First-principles data

crystal; space group; case; method; remark; computed band gap [eV]; expt.
ordered K1.5Na0.5Mo0.5W0.5O4; P3m1; under uniaxial strain of +1% in the [11-20] direction, other dimensions fixed; r2SCAN+D3(BJ)-ATM; -; 5.0; -
tetragonal lanthanum vanadate; I41/amd; pressurized to 1.5 GPa; DD-RSH-CAM; -; 6.3; LaVO4 (monoclinic monazite, P21/c) at ambient pressure: band gap 3.5 eV (powder)
ordered In0.5Ga0.25Al0.25Se; C2; +1.5% biaxial strain parallel to (001); GLLB-SC; -; 2.3; -
Ga2YZn2; I4/mmm; pressurized to 4.5 GPa; AM05; -; 0.0; -
CSiSn2; P3m1; under uniaxial strain of +2% in the [0001] direction, other dimensions fixed; DFT-HSE06; -; 0.0; -
YTlSe2; P63/mmc; -; DFT (LDA); -; 0.9; -
Cr2FeO6Sn; R3; -; DFT-HSE06; -; 0.0; -
IrN2PtSr2; Pmmm; -; HISS; -; 0.0; -
C40 molybdenum disilicide; -; -; evGW@r2SCAN; -; 0.1; -
AuCs3K2Sb2; R-3m; -; DFT-HSE06; -; 1.6; -
GeN2Na2; I4/mmm; +1.5% biaxial strain parallel to (100); DFT-PBEsol; -; 0.3; -
AlB4N5; I-4; pressurized to 6 GPa; GFN1-xTB (tight binding); -; 5.0; -
BaLaIr2Ge6; Amm2; on the lattice of BaSrIr2Ge6; DFT-HSE06; -; 0.0; -
Ag2LaSn2; I4/mmm; -; r2SCAN+SOC; -; 0.0; -
Mg2GeO4 (magnesium orthogermanate); I-42d; -; RS-DDH; -; 6.8; Mg2GeO4 (spinel, Fd-3m): optical gap 5.1 eV (film, spectroscopic ellipsometry)
ordered Ga1.75Al0.25NP; P3m1; -; r2SCAN-L; -; 0.0; -
ordered PbSe0.5Te0.5; R-3m; +3% biaxial strain parallel to (0001); TPSS; -; 0.4; unstrained PbSe0.5Te0.5 (alloy, Fm-3m): band gap 0.3 eV (300 K, optical gap)
2H-SiC; P63mc; +3% shear strain between [1-100] and [0001]; DFT-PBEsol; -; 2.0; unstrained SiC (2H, P63mc): band gap 3.3 eV (indirect)
LiTaRuGe; F-43m; on the lattice of LiTaRuSi; DFT-r2SCAN; -; 0.9; -
Mo4CuAl3; P3m1; -; HISS+SOC; -; 0.0; -
HfTaW3; I4mm; in the unit cell of TaNbW3; DFT-HSE06; -; 0.0; -
In5P4Sb; Imm2; -1.2% biaxial strain in the (100) plane; DFT-PBEsol; doubtful: the gap is so narrow that the bands may be crossed or inverted; 0.1; -
ordered Zn0.5Hg0.5S; Pmn21; (001) plane strained biaxially by +1.5%, remaining dimensions unchanged; DFT-r2SCAN; -; 0.9; -
TiWGe; P4/nmm; -; DFT-PBEsol; -; 0.0; -